According to PBE, dicadmium stannate (Cd2SnO4) (No. 55) has a calculated energy band gap of 0.52 eV.

As measured, bulk Au (Fm-3m) has a band gap of 0 eV (a metal, no gap). At the LDA level, the (001) facet of gold (Au) (No. 225) (12.2 Å thick film) shows a calculated energy band gap of 0.00 eV.

At the AM05 level, Ge3Si2Sn (010) (No. 44) (film thickness: 6.1 Å, termination: H) shows a calculated energy band gap of 1.09 eV.

At the WC level, CsCl-type MgSc (110) (12.6 Å thick film) shows a calculated energy band gap of 0.00 eV.

At the HSE06 level, α-magnesium dihydride (001) (No. 136) (9.0 Å thick film) shows a calculated energy band gap of 4.51 eV.

In experiments on bulk PbO (α, P4/nmm), the band gap is 1.96 eV (direct). According to PBE0@PBE, a nanosheet of tetragonal plumbous oxide (2 ML) has a calculated energy band gap of 3.58 eV.

At the SCAN level, the (001) facet of calcium wolframate (CaWO4) (No. 88) (5.8 Å thick film) shows a calculated energy band gap of 4.64 eV.

When MgSiN2 (Pna21) is measured, the band gap is 5.6 eV (wurtzite-type superstructure, orthorhombic, powder, X-ray absorption and emission spectroscopy). At the B3LYP level, orthorhombic magnesium silicon nitride shows a calculated energy band gap of 6.09 eV.

Measurements on InGaO3 (β-Ga2O3 type, C2/m) find a band gap of 3.3 eV (approximate). At the HSE06 level, InGaO3 (R3c) shows a calculated energy band gap of 3.40 eV.

At the PBEsol level, CHfN2Nb2 (010) (No. 44) (8.8 Å thick film) shows a calculated energy band gap of 0.00 eV.

At the PBE0@PBE level, ordered CdS0.75Se0.25 (No. 8) shows a calculated energy band gap of 2.49 eV.

In experiments on bulk Ag2CO3 (monoclinic, P21/m), the band gap is 2.5 eV. According to PBE, the (001) surface of Ag2CO3 (P21/m) (4.9 Å film) has a calculated energy band gap of 1.50 eV.

In experiments on ZrS2 (P-3m1), the band gap is 1.7 eV (1T). According to PBE+D3(BJ), zirconium disulphide (ZrS2) (No. 164) has a calculated energy band gap of 0.65 eV.

Measurements on bulk NbP (I41md) find a band gap of 0 eV (a metal, no gap). According to HSE06, the (100) facet of niobium monophosphide (NbP) (No. 109) (10.0 Å thick film) (remark: doubtful: the step to a band edge, which was taken from another method's bands, may not hold here) has a calculated energy band gap of 0.18 eV.

In experiments on bulk NOTa (P21/c), the band gap is 2.5 eV (approximate value). At the PBE0@PBE level, beta-NOTa (001) (7.7 Å thick film) shows a calculated energy band gap of 3.84 eV.

At the PBE+D3(BJ) level, ordered Ga0.5Al0.5N (No. 31) shows a calculated energy band gap of 3.00 eV.

At the PBEsol level, AgCa2Zn (010) (No. 38) (4.0 Å thick film) shows a calculated energy band gap of 0.00 eV.

At the PBE level, the (010) surface of Pt6STe5 (Cm) (5.8 Å film) shows a calculated energy band gap of 0.00 eV.

At the PBE level, ordered Hf0.5Zr0.5O2 (100) (No. 59) (5.4 Å thick film) shows a calculated energy band gap of 2.53 eV.

At the r2SCANh level, ordered Zr0.25Ti0.75PdSn (No. 215) shows a calculated energy band gap of 0.96 eV.

At the PBEsol level, NaLiTaNbO6 (C2) shows a calculated energy band gap of 3.92 eV.

Experiment gives bulk SnS (Pnma) a band gap of 1.09 eV (300 K, indirect). According to PBE0@PBE, alpha-stannous sulfide (110) (7.6 Å thick film) has a calculated energy band gap of 2.26 eV.

According to PBE0@PBE, ordered Ca2Si0.5Ge0.5 (101) (No. 123) (16.4 Å thick film) has a calculated energy band gap of 1.74 eV.

According to HSE06@PBE, PbFCl-type ClFSr (100) (10.4 Å thick film) has a calculated energy band gap of 6.42 eV.